Computed values

[LDA] rock-salt HfN: cell volume per atom = 11 Å3/atom [experimental value: volume = 11.53 Å³/atom (diffraction)]
[rev-vdW-DF2] alpha-GeSe (Pnma, orthorhombic): cell volume per atom = 24 Å3/atom [experimental value: volume = 22.91 Å³/atom (diffraction)]
[PBE] monoclinic Na3LiAl4O8 (C2, monoclinic): cell volume per atom = 12 Å3/atom
[PBEsol] monoclinic SrVN2 (P2_1/c, monoclinic): cell volume per atom = 15 Å3/atom
[PBEsol] hexagonal close-packed Ti: cell volume per atom = 17 Å3/atom [experimental value: volume = 17.66 Å³/atom (diffraction)]
[PBEsol] Al2O3 (R-3): cell volume per atom = 9 Å3/atom [experimental value: Al2O3 (R-3c): volume = 8.50 Å³/atom (diffraction)]
[optB88-vdW] Mg4Ge2SnSiN8 (P1): cell volume per atom = 12 Å3/atom
[MACE-MPA-0 (machine-learned potential)] ScBiAlGaO6 (R3): cell volume per atom = 11 Å3/atom
[PBEsol] B2 ScAl (Pm-3m, cubic): cell volume per atom = 19 Å3/atom
[PBE] FeNi3O4 (Pm-3m) (remark: not the ground state): cell volume per atom = 10 Å3/atom
[vdW-DF-C09] alpha-PbO (P4/nmm): cell volume per atom = 20 Å3/atom [experimental value: volume = 19.68 Å³/atom (77 K, diffraction)]
[PET-OMat-S (machine-learned potential)] orthorhombic WMo2 (Fmmm, orthorhombic): cell volume per atom = 16 Å3/atom
[PET-OMat-S (machine-learned potential)] cubic Al3GaAs4 (Pm-3m, cubic): cell volume per atom = 19 Å3/atom
[PBEsol] trigonal SnO2 (P3_221, trigonal): cell volume per atom = 16 Å3/atom [experimental value: SnO2 (P42/mnm): volume = 11.92 Å³/atom (diffraction)]
[PBEsol] orthorhombic HfSiO4 (Cmmm, orthorhombic): cell volume per atom = 10 Å3/atom [experimental value: HfSiO4 (I41/amd): volume = 10.73 Å³/atom (diffraction)]
[PBEsol] β-quartz SiO2: cell volume per atom = 14 Å3/atom [experimental value: volume = 13.23 Å³/atom (diffraction)]